[HSE] tetragonal Ga2Al3P5 (I-4m2): calculated smallest direct gap = 2.389 eV
[mBJ] scheelite-type YVO4: calculated smallest direct gap = 3.632 eV; vs expt.: YVO4 (I41/amd): band gap 3.5 eV (host of activated phosphor)
[r²SCANh] tetragonal MgZn4S3Te2 (I-4m2), on the lattice of MgCd4S3Te2: calculated smallest direct gap = 1.786 eV
[AM05] tetragonal YNbO4 (I41/a): calculated smallest direct gap = 3.933 eV; vs expt.: YNbO4 (monoclinic fergusonite, C2/c): band gap 4.56 eV (powder, 300 K, diffuse reflectance)
[r²SCAN] rhombohedral B2PSb (R3m), +4.5% biaxial strain in the (11-20) plane, other dimensions held: calculated smallest direct gap = 1.075 eV
[HSE] β-Y2Si2O7, +0.75% biaxial strain in the (100) plane: calculated smallest direct gap = 6.586 eV
[r²SCAN] tetragonal LuSF (P4/nmm): calculated smallest direct gap = 1.805 eV
[HISS] orthorhombic Be4SO3 (Amm2): calculated smallest direct gap = 4.933 eV
[PBE0] rhombohedral SnH (R-3m) (remark: doubtful): calculated smallest direct gap = 1.085 eV
[HSE] LiNbO3-type MgTiO3 (R3c): calculated smallest direct gap = 5.333 eV; vs expt.: MgTiO3 (geikielite, R-3): band gap 3.7 eV
[LDA] triclinic In2AlGaSe4 (P1), +0.8% biaxial strain in the (001) plane: calculated smallest direct gap = 0.809 eV
[r²SCAN] trigonal Ba3SrNb2O9 (P-3m1), -4.5% biaxial strain in the (10-10) plane: calculated smallest direct gap = 3.368 eV